* V2SSe3 [Pmn21]: r²SCAN+rVV10 volume 20.1 Å³ per atom
* AlGaPAs [Pmm2, no. 25], -3% biaxial strain in the (001) plane, other dimensions held: PBEsol static permittivity 11.8
* monoclinic BiBaO3 [C2/m, no. 12], at 12 GPa: HSE06 volume 15.1 Å³ per atom [measured: BiBaO3 (C2/m) at ambient pressure: volume 16.42 Å³/atom (diffraction)]
* CrCo2 [Cmcm], +2% biaxial strain in the (001) plane: r²SCAN+rVV10 density of states within about 0.2 eV of the Fermi level 1.069 states/eV per atom, energy relative to the unstrained cell 14.71 meV/atom, mean in-plane stress, positive in tension 11.02 GPa
* chromium tantalum niobium nitride CrTa2NbN4 [R3m, no. 160]: r2SCAN energy of formation -0.97 eV per atom
* LaAuZnSb2 [P3m1], on the lattice of LaAuZnAs2: PBEsol density of states within about 0.2 eV of the Fermi level 0.109 states/eV per atom
* intermetallic MnFe3Ga4 [P4/mmm, no. 123]: PET-OMat-S (machine-learned potential) energy of formation -0.05 eV per atom
* intermetallic PuIn2 [Cmmm, no. 65]: TASK (remark: not the ground state) density of states within about 0.4 eV of the Fermi level 1.406 states/eV per atom, largest spin moment on one atom 5.612 μB
* TiMoCu4Ag2 [P-4m2]: HSE06 density of states within about 0.2 eV of the Fermi level 0.392 states/eV per atom, spin polarisation near the Fermi level -7.20 %, largest spin moment on one atom 2.924 μB
* intermetallic Nb3MoRu2 [P4/mmm, no. 123], +2% biaxial strain in the (001) plane: revTPSS (remark: doubtful) density of states within about 0.2 eV of the Fermi level 0.830 states/eV per atom
* magnesium cadmium zinc telluride Mg3Cd2ZnTe6 [P-4m2, no. 115]: HSE12s calculated band gap 2.39 eV
* rubidium lutetium sulfide RbLuS2 [P6_3/mmc, no. 194]: PBEsol+SOC calculated band gap 2.07 eV [measured: RbLuS2 (R-3m): band gap 4.0 eV (doped, band edge in photoluminescence excitation)]